- RhCu (space group Cmmm), at 6 GPa: r2SCAN meta-GGA calculated bandgap energy 0.00 eV
- ordered Zr₀.₅Ti₀.₅Se₂, 2D form: HSE03 (remark: doubtful: the step to a band edge, which was taken from another method's bands, may not hold here) calculated bandgap energy 0.18 eV
- YSc₂AlN₄ (space group No. 119): DFT (PBE) calculated bandgap energy 0.39 eV
- ordered Cd₀.₅Zn₀.₅S (space group No. 156), +2.4% equibiaxial strain in (0001): HSE06 hybrid DFT calculated bandgap energy 2.43 eV
- CoNiCu₂ (space group No. 156), (0001) plane strained biaxially by -3%, remaining dimensions unchanged: DFT (PBE) calculated bandgap energy 0.00 eV
- ordered Zr₀.₂₅Ti₀.₇₅O₂ (space group No. 3), +0.8% axial strain in the [001] direction: HSE03 calculated bandgap energy 4.07 eV
- Zr₂CN (space group No. 123), -2.4% equibiaxial strain in (001): DFT (PBE) calculated bandgap energy 0.00 eV
- CdPbAs₂ (space group No. 115): DFT (PBE) calculated bandgap energy 0.00 eV
- ordered CdTe₀.₇₅Se₀.₂₅ (space group No. 221): DFT (PBEsol) calculated bandgap energy 0.00 eV
- ordered GeS₀.₂₅Se₀.₅Te₀.₂₅ (space group No. 6), +4.5% axial strain in the [010] direction: GW (G0W0@PBE) calculated bandgap energy 0.73 eV
- SrHfS3 (space group P3m1): r2SCAN meta-GGA calculated bandgap energy 1.51 eV
- rock-salt RbF: HSE06@PBE calculated bandgap energy 7.56 eV [experimental value: band gap = 10.0 eV (cubic NaCl)]
- IrPtGeSi (space group No. 6), +1.2% equibiaxial strain in (001): DFT (PBE) calculated bandgap energy 0.00 eV
- TiSiO₄ (space group No. 14): PBE+D3(BJ)-ATM calculated bandgap energy 1.51 eV
- Ga₂Al₂SiO₈ (space group No. 12), (001) plane strained biaxially by +1.6%, remaining dimensions unchanged: DFT (PBE) calculated bandgap energy 2.89 eV
- CeIrAs (space group No. 194): DFT (PBE) calculated bandgap energy 0.00 eV
- La₂OSe₂ (space group No. 62), using the Gd₂OSe₂ cell parameters: HSE06 hybrid DFT calculated bandgap energy 2.03 eV
- In₂O₃ (space group No. 43): HSEsol calculated bandgap energy 1.88 eV [experimental value: In2O3 (cubic bixbyite, Ia-3): optical gap = 3.75 eV]
- GeSiCSn (space group No. 25): optB88-vdW calculated bandgap energy 0.00 eV
- 3R-MoS₂: r2SCAN+rVV10 calculated bandgap energy 1.03 eV
- ScTaO₄ (space group No. 115), pressurized to 2.5 GPa: DFT (PBE) calculated bandgap energy 2.57 eV
- B₂NAs (space group No. 6): DFT-LDA calculated bandgap energy 0.00 eV
- WSSe (space group No. 164), +3% [11̄00]/[112̄0] shear strain: PBE0@PBE calculated bandgap energy 1.80 eV [experimental value: WSSe (P3m1): optical gap = 1.89 eV (film, 1 layer, 4 K, reflectance contrast and photoluminescence)]
- WSTe (space group No. 160), +0.5% equibiaxial strain in (0001): HSE06@PBE calculated bandgap energy 0.86 eV